| Crystal | Space group | Functional | Average volume per atom [Å^3/atom] | lab value |
|---|---|---|---|---|
| PdAl2F8 | C2/m | DFT-r2SCAN | 13 | - |
| MgP2 | P4_12_12 | DFT-r2SCAN | 23 | - |
| Ni4Ga3Ge4 | R-3 | DFT-r2SCAN | 14 | - |
| Cs2NiW3O12 | R32 | DFT-r2SCAN | 14 | - |
| Be5O4Te | P-42_1m | DFT-r2SCAN | 10 | - |
| TlSbTe2 | R-3m | r2SCAN+rVV10 | 33 | volume = 32.93 Å³/atom (diffraction) |
| Li2CuI3 | Cmc2_1 | DFT-HSE06 | 31 | - |
| Ce2ThCmO8 | P4/mmm | DFT-r2SCAN | 14 | - |
| Ca2CoMoO6 | P2_1/c | r2SCAN+U | 12 | - |
| Pd2Ag4Sn | Cmmm | r2SCAN+rVV10 | 17 | - |
| Sc3CO2 | C2/c | DFT-PBEsol | 11 | - |
| SrO2 | Pna2_1 | DFT-r2SCAN | 15 | SrO2 (I4/mmm): volume = 13.76 Å³/atom (diffraction) |